According to Stillinger-Weber (force field), Cd$_{2}$HgSe$_{3}$ in P3m1, #156 has a bulk modulus of 53 GPa. According to r2SCAN+rVV10, La$_{2}$PdCoSi$_{4}$ in Amm2, #38 (remark: doubtful: it includes the strain energy of another functional's geometry) has an energy of formation of -0.7 eV/atom. According to DFT (LDA), calcite-type ferric borate (+0.8% strain applied along the [0001] axis) (remark: not the ground state) has a computed band gap of 0.0 eV. At the MACE-MPA-0 (machine-learned potential) level, In$_{4}$GaNSb$_{4}$ in Cm, #8 shows a lowest optical phonon at the zone centre (negative if imaginary) of 37.87 cm⁻¹. At the WC level, Ni$_{7}$AuIn$_{4}$ in P2/m, #10 shows a density of states within about 0.4 eV of the Fermi level of 0.716 states/eV per atom. According to DFT (LDA), CdCl2-type nickel dichloride has a largest spin moment on one atom of 1.416 μB. Measurements on it find an ordered moment of 2.11 μB (for Ni). At the DFT (LDA) level, 1T-hafnium diselenide in P-3m1, #164 shows a bulk modulus of 41 GPa. At the PET-OMat-S+D3(BJ) (machine-learned potential) level, RuNiGe$_{2}$ in Pmn2$_{1}$, #31 shows a volume of 14 Å³/atom. According to HSE06+D3(BJ), lithium bismuthate in R-3c, #167 has a computed band gap of 1.7 eV. In the lab, LiBiO3 (Pccn) shows an optical gap of 1.8 eV (diffuse reflectance). At the DFT-PBEsol level, YHfFe$_{4}$ in F-43m, #216 (without spin polarization) shows a lattice constant a of 6.897 Å, a density of 9.935 g/cm³ and a mean distance to the nearest neighbour of 2.567 Å. At the PBE+D3(BJ) level, MoSeTe in R3m, #160 shows a hole mass (harmonic mean over directions) of 1.062 m_e, a shear modulus (Hill average) of 39.37 GPa, a Young's modulus (Hill average) of 94.61 GPa, an elastic constant C11 of 159.2 GPa and an elastic constant C12 of 36.08 GPa. According to mBJ, Zn4HfSiO8 in I-4 (remark: doubtful) has a hole mass (harmonic mean over directions) of 3.211 m_e. At the DFT-PBEsol level, Cd$_{2}$Au$_{2}$O$_{5}$ in P-3m1, #164 shows a density of states within about 0.2 eV of the Fermi level of 0.566 states/eV per atom. At the DFT (LDA) level, Ge$_{2}$Ga$_{2}$Se$_{5}$ in P-3m1, #164 (remark: without LO-TO splitting) shows a top optical phonon of 234 cm-1. According to DFT (LDA), Fe$_{6}$GaSn in P-6m2, #187 (ferromagnetic order) (remark: doubtful: it includes the strain energy of another functional's geometry) has an energy of formation of 0.0 eV/atom. According to DFT-r2SCAN, TiNbRu$_{2}$ in P4/mmm, #123 (remark: doubtful: it includes the strain energy of another functional's geometry) has an energy of formation of -0.5 eV/atom. According to DFT-r2SCAN, zinc blende mercuric selenide ((111) biaxial strain, ε = +2.4%) has a lattice constant a of 6.240 Å, a density of 7.653 g/cm³, a mean distance to the nearest neighbour of 2.692 Å, a shortest distance from Hg to its first shell of neighbours of 2.692 Å, a longest distance from Hg to its first shell of neighbours of 2.707 Å and a strain normal to the (111) plane of -2.133 %. Experimentally, unstrained HgSe (cubic, F-43m) has a density of 8.26 g/cm³. Experimentally, unstrained HgSe (zinc blende, F-43m) has a = 6.07 Å (300 K). According to GFN1-xTB (tight binding), Ga$_{4}$N$_{3}$P in P3m1, #156 ((10-10) biaxial strain, ε = -3%) has an energy relative to the unstrained cell of 14.56 meV/atom and a mean in-plane stress, positive in tension of -5.127 GPa. According to DFT-PBEsol, tungsten mononitride in P6$_{3}$/mmc, #194 has a lattice constant a of 2.831 Å, a lattice constant c of 11.49 Å, a density of 16.47 g/cm³, a mean distance to the nearest neighbour of 2.158 Å, a shortest distance from W to its first shell of neighbours of 2.140 Å and a longest distance from W to its first shell of neighbours of 2.214 Å. When WN (phase not stated) is measured, the density is 15940 kg/m³, or 15.94 g/cm³. According to PBE0@PBE, NbCl$_{2}$Br$_{2}$ in Cm, #8 (at 1.5 GPa) has a computed band gap of 2.4 eV. At the SevenNet-l3i5+D3(BJ) (machine-learned potential) level, Ba$_{2}$PbTiO$_{6}$ in Fm-3m, #225 shows an energy of formation of -2.5 eV/atom. At the PET-OMat-S (machine-learned potential) level, NbV$_{2}$WSi$_{8}$ in Pmmm, #47 shows a volume of 14 Å³/atom. According to DFT-PBE, Co3NiSi8 in Pmmm (+4.5% uniaxial strain along [100]) has a longest distance from Ni to its first shell of neighbours of 2.369 Å and a mean transverse strain of -1.172 %. At the DFT (LDA) level, AgTaO3 in R-3c (-0.75% uniaxial strain along [0001]) shows a computed band gap of 1.7 eV.